W2MoSi6 [Fmmm]; PBEsol; formation energy from the elements -0.50 eV/atom
CsK2GaCl6 [Fm-3m]; PET-OMat-S (machine-learned potential); formation energy from the elements -1.70 eV/atom
ordered Ta0.5Nb0.5C [C2/m]; PBEsol; formation energy from the elements -0.66 eV/atom
SnGeCr2Te6, sheet; PET-OMat-S (machine-learned potential); formation energy from the elements -0.16 eV/atom
WMoS2Te2 [Cm], sheet, 1-layer-thick film; PET-OMat-S+D3(BJ) (machine-learned potential); formation energy from the elements -0.44 eV/atom
Ga2Sb2SeSTe4 [Imm2]; PBEsol; formation energy from the elements -0.10 eV/atom
Ge2BiSbTe5 [Cm]; PBE (remark: doubtful: it includes the strain energy of another functional's geometry); formation energy from the elements -0.07 eV/atom
CoNiSi4 [R-3m]; LDA (remark: doubtful: it includes the strain energy of another functional's geometry); formation energy from the elements -0.48 eV/atom
orthorhombic tridymite (SiO2) [C222_1]; SevenNet-0 (machine-learned potential); formation energy from the elements -2.84 eV/atom [measured: SiO2 (P3221): formation enthalpy = -910.6 kJ/mol (298.15 K, CODATA key value)]
ordered Ta2.5Nb0.5Sb [P-4m2]; r²SCAN; formation energy from the elements -0.19 eV/atom
ordered Mg0.5Zn0.5O [P3m1]; PBEsol; formation energy from the elements -2.10 eV/atom
Sb2SSeTe [Pm], sheet, 1-layer-thick film; r²SCAN+D3(BJ) (remark: doubtful: it includes the strain energy of another functional's geometry); formation energy from the elements -0.15 eV/atom
HfNbN2 [C2/m]; PET-MAD-S 1.6 (machine-learned potential); formation energy from the elements -1.65 eV/atom
Ga6TeS2Se3 [P321]; LDA (remark: doubtful: it includes the strain energy of another functional's geometry); formation energy from the elements -0.54 eV/atom
Ge2Sb2Te5 [Cm]; SevenNet-l3i5 (machine-learned potential); formation energy from the elements -0.08 eV/atom [measured: Ge2Sb2Te5 (layered tetradymite-like, P-3m1): formation enthalpy = -96.16 kJ/mol (298 K, silver-saturated, extrapolated from 455-505 K, EMF of galvanic cells)]
AgCu2Sn [P2_1/m]; revPBE; formation energy from the elements 0.06 eV/atom